DFT results

Q: What does Stillinger-Weber (force field) give for Hg2CdSTe2 (I-4m2, No. 119)?
A: The Hill shear modulus is 18.41 GPa, the Young's modulus (Voigt–Reuss–Hill average) is 49.11 GPa, the C11 is 75.56 GPa, the C12 is 32.07 GPa, the C13 is 40.13 GPa and the C33 is 66.92 GPa.

As measured, Pt3Ag (Pm-3m) has a volume of 14.83 Å³/atom (diffraction).
Task: estimate the OFR2 result for L12 Pt3Ag (Pm-3m).
Answer: volume per atom 15 Å3/atom

Q: What does MACE-MPA-0 (machine-learned potential) give for Ni4Cd3Al (I4/mmm)?
A: The C44 is 67.29 GPa, the ν_H is 0.367, the polycrystalline longitudinal sound velocity is 4.356 km s⁻¹, the S-wave velocity of the polycrystalline material is 1.994 km s⁻¹ and the θ_D from elastic constants is 273.9 K.

Q: What does SevenNet-l3i5 (machine-learned potential) give for Cs2CaSnO4 (P1, No. 1)?
A: The compression modulus is 65 GPa.

Task: estimate the vdW-DF-cx result for LaPdZn2Si (Imm2).
Answer: D(E) averaged from about 0.2 eV below to about 0.2 eV above E_F 0.520 states/eV per atom

Task: estimate the HSE06 result for Li5HCl4 (I4/mmm, No. 139) (-1% [110] uniaxial strain).
Answer: volume per atom 16 Å3/atom

Task: estimate the HSEsol result for ordered Cd0.2Hg0.8Se0.6S0.2Te0.2 (C222_1, No. 20) ((010) biaxial strain, ε = -1%).
Answer: volume per atom 28 Å3/atom

Q: What does GW (G0W0@HSE06) give for C2Br3N (Cmc21) (at 3 GPa)?
A: The computed E_gap is 5.5 eV.